Compound; Space group; System; experiment; Functional; Remark; ω_max(Γ) [cm-1]
LiNaAl2S4; I-4; -; -; DFT-PBEsol; without LO-TO splitting; 441
KAsS2; P-3m1, no. 164; -; -; DFT (LDA); without LO-TO splitting; 287
1T-PtS2; P-3m1, no. 164; +2.25% shear, axes [1-100] and [0001]; PtS2 (P-3m1): highest zone-centre phonon = 343 cm⁻¹ (film, Raman); vdW-DF3-opt2; "doubtful: it relaxed to a cell whose proportions differ from the given one's by over 8%; without LO-TO splitting"; 328
Ti4Ni4In2BiSb; I-4; -; -; HSEsol; without LO-TO splitting; 275
ordered Zr0.5Ti0.5Se2Br2; C2, no. 5; at the lattice parameters of ZrTiS4Br4; -; rVV10; without LO-TO splitting; 313
Al2BP2As; P3m1, no. 156; -; -; PET-MAD-S 1.6+D3(BJ) (machine-learned potential); without LO-TO splitting; 698
barium magnesium thallium chloride BaMgTl2Cl6; R-3, no. 148; -; -; GAM; without LO-TO splitting; 240
ordered Ba0.5Ca0.5Te; R-3m, no. 166; -; -; DFT-r2SCAN; without LO-TO splitting; 183
Cs2PbCl2At2; I4/mmm, no. 139; under 3 GPa; -; DFT (LDA); without LO-TO splitting; 200
lutetium oxide Lu2O3; P-3m1, no. 164; under 8 GPa; Lu2O3 (Ia-3) at ambient pressure: highest zone-centre phonon = 612 cm⁻¹ (Raman); DFT-r2SCAN; without LO-TO splitting; 566
TaAlSeCl4; C2, no. 5; -; -; DFT-r2SCAN; without LO-TO splitting; 349
ZnCdSSe; Cm; -1% biaxial strain in the (001) plane; -; DFT-r2SCAN; without LO-TO splitting; 300